Compound & Space group & measured & Functional & Result \\
\hline
rhombohedral NaV$_3$S$_2$O$_{14}$H$_6$ & R$\bar{3}$m & - & HSE06 & calculated smallest direct band-gap energy E$_g$,dir 3.12 eV \\
monoclinic NiPbTl$_2$O$_6$ & C2 & - & HSE06 & calculated smallest direct band-gap energy E$_g$,dir 0.36 eV \\
C11H17NO9Zn & P1 & - & HSE06 & calculated smallest direct band-gap energy E$_g$,dir 4.41 eV; calculated E$_{gap}$ with SO coupling 4.38 eV \\
Rb3PbCl5 & Pnma & - & HSE06 & calculated smallest direct band-gap energy E$_g$,dir 5.45 eV; calculated E$_{gap}$ with SO coupling 4.68 eV; calculated direct gap E$_g$,dir with spin-orbit coupling included 4.68 eV \\
trigonal Pu$_2$InCl$_6$ & P$\bar{3}$1m & - & HSE06 & calculated smallest direct band-gap energy E$_g$,dir 0.68 eV \\
TlSrMnCl5 & C2/c & - & r2SCAN+U+rVV10 & calculated smallest direct band-gap energy E$_g$,dir 4.69 eV; calculated E$_{gap}$ with SO coupling 4.34 eV \\
triclinic Ti$_4$Rb$_2$H$_3$F$_{21}$ & P$\bar{1}$ & - & r2SCAN & calculated smallest direct band-gap energy E$_g$,dir 5.21 eV \\
monoclinic KClO3 & P21/m & band gap = 8.0 eV (reflection and photoemission yield spectra) & HSE06 & calculated smallest direct band-gap energy E$_g$,dir 7.18 eV; calculated E$_{gap}$ with SO coupling 7.18 eV \\
fluoro-tremolite Mg$_5$Ca$_2$Si$_8$O$_{22}$F$_2$ & - & - & HSE06 & calculated smallest direct band-gap energy E$_g$,dir 7.06 eV; calculated E$_{gap}$ with SO coupling 7.06 eV \\
trigonal IrTiCaO$_6$ & P$\bar{3}$1c & - & HSE06 & calculated smallest direct band-gap energy E$_g$,dir 2.04 eV \\
Ra2Ca2Sb2O & I4/mmm & - & HSE06 & calculated smallest direct band-gap energy E$_g$,dir 1.00 eV; calculated E$_{gap}$ with SO coupling 0.71 eV; calculated direct gap E$_g$,dir with spin-orbit coupling included 0.71 eV \\
tetragonal CuAcCl$_4$ & I4$_1$/a & - & HSE06 & calculated smallest direct band-gap energy E$_g$,dir 4.57 eV; calculated E$_{gap}$ with SO coupling 4.50 eV; calculated direct gap E$_g$,dir with spin-orbit coupling included 4.56 eV \\
rhombohedral WBi$_6$O$_{12}$ & R$\bar{3}$ & - & HSE06 & calculated smallest direct band-gap energy E$_g$,dir 3.67 eV; calculated E$_{gap}$ with SO coupling 2.83 eV; calculated direct gap E$_g$,dir with spin-orbit coupling included 3.18 eV \\
monoclinic C$_{16}$H$_{12}$B$_2$Mn$_2$O$_6$ & P2$_1$/c & - & HSE06 & calculated smallest direct band-gap energy E$_g$,dir 4.36 eV; calculated E$_{gap}$ with SO coupling 4.35 eV \\
trigonal RuMgF$_6$ & P$\bar{3}$1c & - & HSE06 & calculated smallest direct band-gap energy E$_g$,dir 2.48 eV \\
cubic VCsN$_2$ & Fd$\bar{3}$m & - & r2SCAN & calculated smallest direct band-gap energy E$_g$,dir 0.78 eV \\
YAG garnet & - & optical gap = 6.5 eV (295 K, absorption onset), band gap = 6.5 eV & GW (G0W0@r2SCAN) & calculated smallest direct band-gap energy E$_g$,dir 7.42 eV; renormalisation factor Z at the valence-band maximum 0.80; Z$_{CBM}$ 0.85; calculated E$_{gap}$ with SO coupling 7.41 eV; calculated direct gap E$_g$,dir with spin-orbit coupling included 7.41 eV \\
tetragonal CrFeRb$_2$F$_6$ & I4/mmm & - & HSE06 & calculated smallest direct band-gap energy E$_g$,dir 4.31 eV \\
triclinic W$_2$O$_{13}$P$_3$ & P$\bar{1}$ & - & r2SCAN+U & calculated smallest direct band-gap energy E$_g$,dir 1.18 eV; calculated E$_{gap}$ with SO coupling 1.06 eV \\
Ba2HgBiAs & Cmc21 & - & HSE06 & calculated smallest direct band-gap energy E$_g$,dir 0.06 eV; calculated E$_{gap}$ with SO coupling 0.00 eV \\
trigonal InCa$_2$Cs$_3$Cl$_9$ & P$\bar{3}$m1 & - & HSE06 & calculated smallest direct band-gap energy E$_g$,dir 1.21 eV \\
monoclinic PuCuBaO$_5$ & C2/c & - & HSE06 & calculated smallest direct band-gap energy E$_g$,dir 1.76 eV \\
Y3RuO7 & C2221 & - & HSE06 & calculated smallest direct band-gap energy E$_g$,dir 2.45 eV \\
tetragonal FeBaK$_2$O$_4$ & I$\bar{4}$ & - & HSE06 & calculated smallest direct band-gap energy E$_g$,dir 3.13 eV \\